DFT results

Zn3SeTe2 (C2/m)
functional: PET-MAD-S 1.6 (machine-learned potential)
volume per atom: 22 Å^3/atom

TaTe2 (P63/mmc, hexagonal)
functional: PBE+D3(BJ)
volume per atom: 25 Å^3/atom
experimental value: TaTe2 (C2/m): volume 26.32 Å³/atom (diffraction)

Au2MnGeS4 (I-42m)
functional: MACE-MPA-0 (machine-learned potential)
volume per atom: 22 Å^3/atom

SnGeO4 (Cmmm, orthorhombic), uniaxial strain ∥ [010]: +1.2%
functional: PBE+D3
volume per atom: 11 Å^3/atom

TaWMo2As4 (P-6m2, hexagonal)
functional: SevenNet-l3i5 (machine-learned potential)
volume per atom: 21 Å^3/atom

SnSi5Ge6 (P3m1, trigonal)
functional: r2SCAN
volume per atom: 23 Å^3/atom

BaCdW2O8 (I-4, tetragonal)
functional: PET-MAD-S 1.6 (machine-learned potential)
volume per atom: 15 Å^3/atom

RuNiGe2 (P21, monoclinic), (010) plane strained biaxially by -1.5%
functional: PBE
volume per atom: 14 Å^3/atom

SnMoS4 (P-6m2), +2.4% biaxial strain in the (0001) plane
functional: r2SCAN+rVV10
volume per atom: 21 Å^3/atom

MgSiP2 (R-3m, rhombohedral)
functional: MACE-MPA-0 (machine-learned potential)
volume per atom: 17 Å^3/atom
experimental value: MgSiP2 (I-42d): volume 20.65 Å³/atom (diffraction)

PtNi3Ge2Si2 (Pm, monoclinic)
functional: r2SCAN
volume per atom: 13 Å^3/atom

Cr3NiBi4 (P-3m1, trigonal)
functional: PBEsol
volume per atom: 21 Å^3/atom

hcp La, uniaxial strain ∥ [11-20]: -2.4%
functional: PET-MAD-S 1.6 (machine-learned potential)
remark: doubtful: it relaxed to a cell whose proportions differ from the given one's by over 8%
volume per atom: 36 Å^3/atom
experimental value: unstrained La (Fm-3m): volume 37.03 Å³/atom (diffraction)

GeSiO4 (P21, monoclinic), uniaxial strain ∥ [100]: +0.5%
functional: PBEsol
volume per atom: 16 Å^3/atom

Ba2CaWO6 (I4/m, tetragonal)
functional: PET-OMAD-S (machine-learned potential)
volume per atom: 15 Å^3/atom
experimental value: volume 14.81 Å³/atom (diffraction)

HfVNi6 (P-6m2)
functional: PBE
volume per atom: 12 Å^3/atom

CuAu-ordered InGaSb2 (P-4m2), +2% biaxial strain in the (001) plane
functional: PBEsol
volume per atom: 32 Å^3/atom

GaAlBN3 (C2221, orthorhombic)
functional: PBE
volume per atom: 9 Å^3/atom

NaAgB2Se4 (I422, tetragonal), at p = 8 GPa
functional: PBEsol
volume per atom: 16 Å^3/atom

L10 NiFe (P4/mmm, tetragonal)
functional: PBE
volume per atom: 11 Å^3/atom
experimental value: volume 11.49 Å³/atom (diffraction)

Na3SrYSe4 (P-43m)
functional: r2SCAN
volume per atom: 32 Å^3/atom

MgZn3O4 (Pm, monoclinic)
functional: rigid-ion Morse (force field)
volume per atom: 12 Å^3/atom

Pt2GaSb (Pmn21, orthorhombic)
functional: PBEsol
volume per atom: 18 Å^3/atom

L11 CoPt, magnetic ordering: ferromagnetic
functional: PBE
volume per atom: 14 Å^3/atom
experimental value: CoPt (P4/mmm): volume 13.34 Å³/atom (diffraction)